DFT results

NiPtGe$_2$ (No. 11), on the lattice of CoNiGe2
functional: r²SCAN
mean distance to the nearest neighbour: 2.375 Å
mean distance from the Pt site to its 6 nearest neighbours: 2.482 Å

MnTe (P63/mmc)
functional: GGA-PBEsol
remark: not the ground state
mean distance to the nearest neighbour: 2.767 Å
lattice constant a: 4.124 Å
mean distance from the Te site to its 8 nearest neighbours: 2.997 Å
expt.: a = 4.116, c = 6.661 Å (polycrystal, 4 K, neutron powder diffraction)

Ni$_9$AlSn$_2$ (No. 123), on the lattice of Pt9AlSn2
functional: r²SCAN
mean distance to the nearest neighbour: 2.731 Å
mean distance from the Ni site to its 12 nearest neighbours: 2.820 Å

RhAgCu$_5$Al (No. 25), +1.12% shear strain between [010] and [001]
functional: r²SCAN
mean distance to the nearest neighbour: 2.542 Å
shortest distance from Ag to its first shell of neighbours: 2.595 Å
longest distance from Ag to its first shell of neighbours: 2.725 Å

RhFe$_7$ (No. 225), on the lattice of RhNi7
functional: r²SCAN
mean distance to the nearest neighbour: 2.500 Å
mean distance from the Fe site to its 12 nearest neighbours: 2.500 Å

gamma-InSe (R3m), +2.4% biaxial strain in the (10-10) plane, other dimensions held
functional: HSE06+D3
mean distance to the nearest neighbour: 2.646 Å
shortest distance from Se to its first shell of neighbours: 2.646 Å
longest distance from Se to its first shell of neighbours: 2.658 Å

Ga$_4$AlN$_2$As$_3$ (No. 160), +2% uniaxial strain along [1-100], other dimensions held
functional: r²SCAN
mean distance to the nearest neighbour: 2.174 Å
shortest distance from As to its first shell of neighbours: 2.352 Å
longest distance from As to its first shell of neighbours: 2.451 Å

Cs$_2$PdH$_6$ (No. 225), on the lattice of Rb2PdH6
functional: HSE
mean distance to the nearest neighbour: 1.943 Å
mean distance from the Cs site to its 12 nearest neighbours: 3.079 Å

CdPb$_3$Zn$_2$O$_6$ (No. 35), on the lattice of CdSn3Zn2O6
functional: r2SCAN+rVV10
mean distance to the nearest neighbour: 2.066 Å
mean distance from the Pb site to its 4 nearest neighbours: 2.289 Å

Sc6In2CN (P4/mmm), +2.25% shear strain between [110] and [001]
functional: r²SCAN
mean distance to the nearest neighbour: 2.429 Å
shortest distance from C to its first shell of neighbours: 2.254 Å
longest distance from C to its first shell of neighbours: 2.266 Å

VAu$_2$ (No. 191), on the lattice of NbAu2
functional: GGA-PBEsol
mean distance to the nearest neighbour: 2.698 Å
mean distance from the V site to its 14 nearest neighbours: 2.969 Å

Ta$_3$W (No. 71), +5.4% shear strain between [100] and [010]
functional: r²SCAN
mean distance to the nearest neighbour: 2.758 Å
shortest distance from W to its first shell of neighbours: 2.757 Å
longest distance from W to its first shell of neighbours: 2.901 Å

Ti$_2$FeN (No. 194), on the lattice of Hf2FeN
functional: GGA-PBEsol
mean distance to the nearest neighbour: 2.310 Å
mean distance from the Ti site to its 3 nearest neighbours: 2.166 Å

Ba$_2$Pt$_3$CuSn$_4$ (No. 115), +4.5% uniaxial strain along [001], other dimensions held
functional: r²SCAN
mean distance to the nearest neighbour: 2.915 Å
shortest distance from Sn to its first shell of neighbours: 2.722 Å
longest distance from Sn to its first shell of neighbours: 2.862 Å

CuMo8 (I4/mmm), on the lattice of TiMo8
functional: r²SCAN
mean distance to the nearest neighbour: 2.711 Å
mean distance from the Cu site to its 8 nearest neighbours: 2.741 Å

PuF3 (P63/mmc), +2.4% uniaxial strain along [11-20], other dimensions held
functional: GGA-PBEsol
mean distance to the nearest neighbour: 2.342 Å
shortest distance from F to its first shell of neighbours: 2.334 Å
longest distance from F to its first shell of neighbours: 2.701 Å

6H-SiC (P63mc), +0.75% shear strain between [1-100] and [11-20]
functional: HSE
mean distance to the nearest neighbour: 1.878 Å
shortest distance from C to its first shell of neighbours: 1.877 Å
longest distance from C to its first shell of neighbours: 1.889 Å

RuCo2NiAl4 (P4/mmm), +2.4% biaxial strain in the (100) plane, other dimensions held
functional: GGA-PBEsol
mean distance to the nearest neighbour: 2.533 Å
shortest distance from Al to its first shell of neighbours: 2.533 Å
longest distance from Al to its first shell of neighbours: 2.535 Å

In$_4$Al$_2$P$_3$As$_3$ (No. 156), on the lattice of In4Ga2P3As3
functional: r²SCAN
mean distance to the nearest neighbour: 2.489 Å
mean distance from the Al site to its 4 nearest neighbours: 2.462 Å

Ca$_2$Sc$_3$GaB$_4$O$_{14}$ (No. 146), on the lattice of Ca2Al3GaB4O14
functional: r²SCAN
mean distance to the nearest neighbour: 1.536 Å
mean distance from the Sc site to its 4 nearest neighbours: 1.942 Å

Hf$_3$Zr$_2$VN$_6$ (No. 156), +2% biaxial strain in the (0001) plane, other dimensions held
functional: r²SCAN
mean distance to the nearest neighbour: 2.264 Å
shortest distance from Hf to its first shell of neighbours: 2.272 Å
longest distance from Hf to its first shell of neighbours: 2.288 Å

PbZn5Se2Te4 (P3m1), on the lattice of HgZn5Se2Te4
functional: HSE
mean distance to the nearest neighbour: 2.575 Å
mean distance from the Pb site to its 4 nearest neighbours: 3.041 Å

Ba$_2$Li$_6$In (No. 164), +3% uniaxial strain along [0001]
functional: r²SCAN
remark: doubtful: the k-mesh, or the interpolation on it, may be too coarse
mean distance to the nearest neighbour: 3.170 Å
shortest distance from Li to its first shell of neighbours: 3.045 Å

Mo$_4$Ru$_3$Al (No. 47), on the lattice of Ti4Ru3Al
functional: r²SCAN
mean distance to the nearest neighbour: 2.611 Å
mean distance from the Mo site to its first shell of neighbours: 2.832 Å